Formula  Space group  System  Method  Mean atomic volume [A^3/atom]  lab value
orthorhombic PtSi  Pnma  -3.6% biaxial strain in the (001) plane  GGA-PBEsol  14.4  unstrained PtSi (Pnma): volume 14.95 Å³/atom (diffraction)
Sr2TiNbO6  P4/mmm  -  GGA-PBEsol  12.4  -
ZnCd2MgTe4  P3m1  -  GGA-PBEsol  32.4  -
SnTiSr2O6  Fm-3m  -  GGA-PBEsol  12.7  -
In2SeS  R3m  -  optB88-vdW  29.4  -
TiZrHfGeO8  I-4  -0.75% uniaxial strain along [001]  GGA-PBEsol  10.4  -
defect chalcopyrite Ga2CdTe4  -  +2% biaxial strain in the (100) plane  GGA-PBEsol  32.0  unstrained Ga2CdTe4 (I-4): volume 31.32 Å³/atom (diffraction)
Mn4ZnO8  C2/m  -  revPBE  11.6  -
Zn5S4Te  R3m  -  PET-MAD-S 1.6 (machine-learned potential)  21.2  -
beta-quartz SiO2  -  +2% biaxial strain in the (10-10) plane  r²SCAN  13.9  unstrained SiO2 (P6222): volume 13.23 Å³/atom (diffraction)
Zn6S3SeTe2  P3m1  +1.6% biaxial strain in the (0001) plane  Stillinger-Weber (force field)  23.8  -
Gd2O2Te  I4/mmm  -  PET-OMat-S (machine-learned potential)  20.0  volume 19.67 Å³/atom (diffraction)
Zr2SrBaO6  P4/mmm  at 6 GPa  GGA-PBE  14.3  -
Al2YLaO6  R32  -  revPBE  11.0  -
beta-Si3N4  -  +2% biaxial strain in the (10-10) plane  GFN1-xTB (tight binding)  11.6  unstrained Si3N4 (P63/m): volume 10.42 Å³/atom (diffraction)
NbTaN2  P-6m2  -  r²SCAN  10.8  -